SnGeSi6O16 [#5] was studied in rigid-ion Morse (force field), where its GH equals 26.45 GPa, its Hill-averaged Young's modulus equals 38.41 GPa, its largest normal-mode wavenumber at the simulation cell's Brillouin-zone center equals 1069 1/cm, its mixing enthalpy with respect to C2 GeSi3O8 and C2 SnSi3O8 equals 2.069 meV/atom, its Poisson's ratio (Hill) equals -0.274 and its vL (polycrystal) equals 3.893 km/s. Within PET-OMat-S (machine-learned potential), CoNiCu2 [Cm] is found to have a GH of 70.60 GPa, a Hill-averaged Young's modulus of 186.1 GPa and a Poisson's ratio (Hill) of 0.318. Within PET-MAD-S 1.6 (machine-learned potential), Sc2Sr3S6 [#139] is found to have a GH of 21.71 GPa, a Hill-averaged Young's modulus of 57.34 GPa, a C11 of 85.08 GPa, a C12 of 49.10 GPa, a C13 of 28.68 GPa and a C33 of 96.52 GPa. Pd2NiIr5Si8 [Cm] was studied in MACE-MPA-0 (machine-learned potential), where its GH equals 83.88 GPa, its Hill-averaged Young's modulus equals 218.4 GPa, its largest normal-mode wavenumber at the simulation cell's Brillouin-zone center equals 415.0 1/cm and its mixing enthalpy with respect to Pm PdNi3Si4 and Pm PdIr3Si4 equals -9.102 meV/atom. Within PET-MAD-S 1.6 (machine-learned potential), Al3Mg6BS12 [#6] is found to have a GH of 25.93 GPa, a Hill-averaged Young's modulus of 66.46 GPa, a largest normal-mode wavenumber at the simulation cell's Brillouin-zone center of 810.2 1/cm, a mixing enthalpy with respect to Pnnm Mg3B2S6 and Pnnm Mg3Al2S6 of 3.180 meV/atom, a Poisson's ratio (Hill) of 0.282 and a vL (polycrystal) of 6.029 km/s. Zr3TiHfN5 [#44] was studied in PET-OMat-S (machine-learned potential), where its GH equals 133.8 GPa, its Hill-averaged Young's modulus equals 339.0 GPa, its largest normal-mode wavenumber at the simulation cell's Brillouin-zone center equals 543.6 1/cm, its mixing enthalpy with respect to Immm Hf2Zr3N5 and Immm Ti2Zr3N5 equals 0.906 meV/atom, its Poisson's ratio (Hill) equals 0.267 and its vL (polycrystal) equals 7.174 km/s. Within r2SCAN, V2Mn2O7 [#12] is found to have a GH of 38.86 GPa, a Hill-averaged Young's modulus of 104.4 GPa, a highest spin moment of any atom of 3.975 μB, a Poisson's ratio (Hill) of 0.343, a vL (polycrystal) of 6.422 km/s and a transverse elastic wave velocity in the polycrystal of 3.139 km/s. In the lab, V2Mn2O7 (alpha, triclinic, P-1) shows an ordered moment of 5.19 μB (single crystal, for Mn, 4 K, single-crystal neutron diffraction refinement). Within PET-MAD-S 1.6 (machine-learned potential), Zn4Te3Se [#215] is found to have a GH of 24.66 GPa, a Hill-averaged Young's modulus of 63.44 GPa, a largest normal-mode wavenumber at the simulation cell's Brillouin-zone center of 189.1 1/cm and a mixing enthalpy with respect to F-43m ZnTe and F-43m ZnSe of 15.28 meV/atom.